Formula & Space group & System & Method & Remark & Result & experiment \\
\hline
intermetallic CoFeNi2 & P4mm & - & MACE-MPA-0 (machine-learned potential) & - & volume 11.2 Å³ per atom & - \\
LaC6 (lanthanum carbide) & Pm-3m & - & r2SCAN+rVV10 & - & calculated band gap 0.00 eV & - \\
ZnSc2O4 (zinc scandium oxide) & Fd-3m & - & PBEsol & - & bulk modulus 162 GPa & - \\
Al2CS & R3m & -0.5% uniaxial strain along [1-100] & PET-OMAD-S (machine-learned potential) & - & volume 15.3 Å³ per atom & - \\
intermetallic MnRhCoSn & F-43m & at 15 GPa & PBEsol & - & magnetic moment 1.25 μB per atom & MnRhCoSn (F-43m) at ambient pressure: saturation moment per atom 1.208 μB (5 K, SQUID magnetometry) \\
PbNbO3 (lead niobium oxide) & Pm-3m & - & MACE-MPA-0 (machine-learned potential) & - & bulk modulus 176 GPa & - \\
ScAlN2 (scandium aluminum nitride) & R-3m & +1% uniaxial strain along [11-20] & PBEsol & - & calculated band gap 0.68 eV & - \\
LaLuAl2O6 (lanthanum lutetium aluminum oxide) & Imm2 & - & PBEsol & - & formation energy -3.40 eV per atom & - \\
MgMnO3 (magnesium manganese oxide) & I4/mcm & - & PBEsol & - & volume 9.4 Å³ per atom & - \\
NaGaSTe & R3m & - & PBEsol & - & density 3.549 g/cm³; mean distance to the nearest neighbour 2.412 Å; lattice constant a 4.258 Å; lattice constant c 22.57 Å; mean distance from the Na site to its 3 nearest neighbours 2.622 Å & - \\
intermetallic MgMnBi2 & P4/nmm & - & MACE-MPA-0 (machine-learned potential) & doubtful: it relaxed to a cell whose proportions differ from the given one's by over 8% & lowest optical phonon at the zone centre (negative if imaginary) -25.46 cm⁻¹ & - \\
Mg2In2O5 (magnesium indium oxide) & P63/mmc & -2% biaxial strain in the (11-20) plane & PBE & - & volume 13.1 Å³ per atom & - \\
zinc-blende BP & F-43m & - & GFN1-xTB (tight binding) & - & volume 12.0 Å³ per atom & volume 11.77 Å³/atom (diffraction) \\
NbWCo6 & P-6m2 & - & PBEsol & - & density of states within about 0.2 eV of the Fermi level 0.948 states/eV per atom & - \\
Bi4Si3O12 & I-43d & +1.6% uniaxial strain along [001] & PET-MAD-S 1.6 (machine-learned potential) & - & volume 14.6 Å³ per atom & unstrained Bi4Si3O12 (I-43d): volume 14.32 Å³/atom (diffraction) \\
W3MoS8 (tungsten molybdenum sulfide) & P-6m2 & - & HSE06@PBE & - & calculated smallest direct gap 2.031 eV & Mo0.25W0.75S2 (alloy, P63/mmc): optical gap 1.9 eV (1 layer, reflectance contrast at room temperature) \\
intermetallic AuCuSn2 & R3 & +2% biaxial strain in the (0001) plane, other dimensions held & PBE & - & density of states within about 0.4 eV of the Fermi level 0.395 states/eV per atom; energy relative to the unstrained cell 8.174 meV/atom; mean in-plane stress, positive in tension 3.053 GPa & - \\
intermetallic Li13Sn5 & P-3m1 & - & PBEsol & - & volume 17.5 Å³ per atom & volume 18.20 Å³/atom (diffraction) \\
MoP & P-6m2 & +3.6% biaxial strain in the (0001) plane & PET-MAD-S 1.6 (machine-learned potential) & - & energy relative to the unstrained cell 39.28 meV/atom; mean in-plane stress, positive in tension 11.58 GPa & - \\
Y2O3 & P-421c & +2.4% biaxial strain in the (110) plane, other dimensions held & r2SCAN & - & energy relative to the unstrained cell 9.300 meV/atom; mean in-plane stress, positive in tension 3.840 GPa & - \\
La5Ni3In2 & I213 & - & PBE & - & lattice constant a 10.11 Å & - \\
strontium hafnate & Imma & +3% biaxial strain in the (001) plane, other dimensions held & HSE06@PBE & - & calculated smallest direct gap 5.704 eV & SrHfO3 (Pnma): band gap 6.1 eV (film, spectroscopic ellipsometry) \\
silicon dioxide & Ima2 & - & PBEsol & - & volume 18.2 Å³ per atom & SiO2 (P3221): volume 12.56 Å³/atom (diffraction) \\
TiO2(B) & C2/m & at 4 GPa & PET-OMat-S (machine-learned potential) & - & volume 12.0 Å³ per atom & TiO2 (P42/mnm) at ambient pressure: volume 10.40 Å³/atom (diffraction) \\
La5Si5I3 & C2/m & -1% biaxial strain in the (001) plane & PET-OMat-S (machine-learned potential) & - & volume 29.1 Å³ per atom & - \\
Mg4PbSi (magnesium lead silicide) & R3m & - & PBEsol & - & density of states within about 0.2 eV of the Fermi level 0.344 states/eV per atom & - \\
SrSn3Te4 (strontium tin telluride) & Pm-3m & - & SevenNet-0 (machine-learned potential) & - & formation energy -0.65 eV per atom & - \\
TlScS2 (thallium scandium sulfide) & P63/mmc & +1% biaxial strain in the (0001) plane & PBEsol & - & strain normal to the (0001) plane -0.623 % & - \\
lutetium tantalate & Immm & - & r2SCAN & - & volume 12.9 Å³ per atom & LuTaO4 (P2/c): volume 11.92 Å³/atom (diffraction) \\
PbBrI & R3m & +2.4% biaxial strain in the (0001) plane & rev-vdW-DF2 & - & calculated smallest direct gap 2.293 eV & - \\
Na5LiS6 (sodium lithium sulfide) & Amm2 & at 0.5 GPa & HSE06@PBE & - & calculated smallest direct gap 2.703 eV & - \\
GeTaCSn & P3m1 & at 2 GPa & PET-MAD-S 1.6 (machine-learned potential) & - & volume 19.2 Å³ per atom & - \\